Computed values

We ran r2SCAN on Cr substituting for Ge in ilmenite-type ZnGeO3 [R-3] (1 in 8) (remark: doubtful: the run may have ended in a false, metastable or unconverged electronic or spin state) and found that its theoretical maximum gap around the Fermi energy is 2.253 eV and its theoretical energy of the lowest unoccupied state relative to the highest occupied state is 0.000 eV.
Experimentally, Cu2HgI4 (I-42m) has a band gap of 1.96 eV (film, optical measurement). We ran HSE06 on a neutral Hg<sub>I</sub> center in copper mercury iodide [P-42m] (28 atoms/cell) (remark: doubtful) and found that its theoretical maximum gap around the Fermi energy is 1.040 eV.
Measurements on undoped Sr2SnO4 (Cmce) find an optical gap of 4.6 eV (roughly, at an unstated temperature, by optical absorption). When a Si<sub>Sn</sub> center in strontium orthostannate [Cmce] (1 in every 4 substituted) is calculated with RS-DDH, the theoretical maximum gap around the Fermi energy is 5.604 eV and the theoretical energy of the lowest unoccupied state relative to the highest occupied state is 5.604 eV.
We ran DSH on a P<sub>N</sub> center in Mg<sub>2</sub>SnSiN<sub>4</sub> [I-42m] (x_P = 5%) and found that its theoretical maximum gap around the Fermi energy is 2.641 eV and its theoretical energy of the lowest unoccupied state relative to the highest occupied state is 2.641 eV.
We ran PBEsol on a Te<sub>Sb</sub> center in In<sub>3</sub>AlP<sub>3</sub>Sb [Cm] (1 in every 4 substituted) and found that its theoretical maximum gap around the Fermi energy is 0.327 eV and its theoretical energy of the lowest unoccupied state relative to the highest occupied state is 0.000 eV.
When a Se<sub>Te</sub> center in Ga<sub>2</sub>S<sub>2</sub>Te [I4<sub>1</sub>md] (1 in every 6 substituted) is calculated with HSEsol, the theoretical maximum gap around the Fermi energy is 2.926 eV and the theoretical energy of the lowest unoccupied state relative to the highest occupied state is 2.926 eV.
Measurements on BN (R3m) find an optical gap of 5.95 eV (3-layer polytype, 8 K, micro-photoluminescence). When r-boron nitride is calculated with LDA, the theoretical maximum gap around the Fermi energy is 3.957 eV and the theoretical energy of the lowest unoccupied state relative to the highest occupied state is 3.957 eV.
When SrPtTeO6 [P312] is calculated with HSE06, the theoretical maximum gap around the Fermi energy is 4.150 eV and the theoretical energy of the lowest unoccupied state relative to the highest occupied state is 4.150 eV.